DFT results

Sr2Ni2Ru2Si3Ge (C2) | PBEsol | volume: 17.1 Å³ per atom
AgMgPtZn (F-43m, #216) | MACE-MPA-0 (machine-learned potential) | volume: 16.0 Å³ per atom
Br2K (R-3m, #166) | r²SCAN | volume: 45.6 Å³ per atom
Si2CSn (Fmm2), -1.5% biaxial strain in the (010) plane | BEEF-vdW | volume: 18.7 Å³ per atom
diamond-cubic Ge | PBEsol | volume: 22.8 Å³ per atom [experiment: volume = 22.63 Å³/atom (diffraction)]
AuCa3N (Pm-3m, #221), uniaxial [001] strain of +2.4% | PET-MAD-S 1.6 (machine-learned potential) | volume: 22.5 Å³ per atom [experiment: unstrained AuCa3N (Pm-3m): volume = 22.42 Å³/atom (diffraction)]
CHf2Mg (R-3m, #166) | HSE06 | volume: 18.1 Å³ per atom
CaF6Pb (Fm-3m, #225) | SevenNet-l3i5 (machine-learned potential) | volume: 20.7 Å³ per atom
As2CIn3Zr6 (Cm, #8) | HSE06 | volume: 21.1 Å³ per atom
SrGaSb (P3m1) | optB86b-vdW | volume: 29.2 Å³ per atom
AgAsCu2O4 (I-42m, #121) | PBEsol | volume: 12.5 Å³ per atom
Al3Ti2W (P-3m1, #164) | PET-OMAD-S (machine-learned potential) | volume: 15.4 Å³ per atom
Br2OS (P21/m, #11) | PBEsol+D3 (remark: doubtful: it relaxed to a cell whose proportions differ from the given one's by over 8%) | volume: 23.9 Å³ per atom
LaRu2AsP (I4mm) | PBEsol | volume: 17.6 Å³ per atom
AlPSi (P3m1, #156) | PBEsol | volume: 20.4 Å³ per atom
C2PTi4Zn (P-6m2, #187) | optB86b-vdW | volume: 13.1 Å³ per atom